r²SCAN+D3(BJ) run on La₂SnI₂ (space group No. 166), Bi-on-La substitution, 1 in every 14 substituted finished: substitutional energy = 2.19 eV
HSE06 hybrid DFT run on FeCo₄Ni₃B₄ (space group No. 38), Ga-on-Ni substitution (next to 4 B, 6 Co, 1 Fe and 4 Ni), 1 in every 9 substituted (remark: doubtful: the cells may be in different spin or electronic states, so their differences needn't come from the stated change) finished: N(E) within ~0.4 eV of EF = 0.207 states/eV per atom, spin polarization near the Fermi level = -9.24 %, cell spin magnetic moment = 26.72 μ_B
r²SCAN+D3(BJ)+SOC run on MgHfPtZn (space group No. 216), (1 1 0) face, 9.1 Å thick layer finished: N(E) within ~0.2 eV of EF = 0.550 states/eV per atom
r²SCAN+rVV10 run on Sc₄InGa₃N₈ (space group No. 156), neutral N monovacancy (site 7 of 8), 48-atom cell, μi = μi(pure element) finished: formation energy = 3.52 eV
r²SCAN+rVV10 run on Mn₂IrPtSn₂ (space group No. 115) finished: N(E) within ~0.4 eV of EF = 0.609 states/eV per atom, spin polarization near the Fermi level = -25.08 %, maximum site-projected spin moment = 4.020 μ_B [observed: MnPt0.5Ir0.5Sn (alloy, cubic half-Heusler, F-43m): ordered moment 3.17 μB (for Mn, 2 K, powder neutron diffraction)]
DFT (PBEsol) run on infinite-layer CaFeO₂ (space group No. 123) finished: atomic volume = 11.5 A^3/atom [observed: volume 12.69 Å³/atom (diffraction)]
r2SCAN meta-GGA run on La₄IrPdTe₂ (space group No. 10), neutral La monovacancy (next to 1 Ir, 2 Pd and 3 Te), 32-atom cell, μi = μi(pure element) finished: formation energy = 3.32 eV
r2SCAN meta-GGA run on BaZn₃Ga (space group No. 107) finished: N(E) within ~0.2 eV of EF = 0.525 states/eV per atom
vdW-DF-C09 run on V₃Al (space group No. 225), (1 1 0) face, 6.4 Å thick layer finished: N(E) within ~0.2 eV of EF = 1.171 states/eV per atom
DFT (PBEsol) run on TiIr₇ (space group No. 225), Au-on-Ir substitution (next to 10 Ir and 2 Ti), 1 in every 28 substituted finished: N(E) within ~0.4 eV of EF = 0.746 states/eV per atom
DFT (PBEsol) run on MgFe₆Ge₆ (space group No. 191), neutral Ge monovacancy (site 2 of 3), 39-atom simulation cell finished: N(E) within ~0.4 eV of EF = 0.751 states/eV per atom, spin polarization near the Fermi level = -44.84 %, cell spin magnetic moment = 24.76 μ_B, maximum site-projected spin moment = 1.543 μ_B
HSE06 hybrid DFT run on CoTeBr (space group No. 59), 2D slab, layer number N = 1 finished: workfunction = 6.51 eV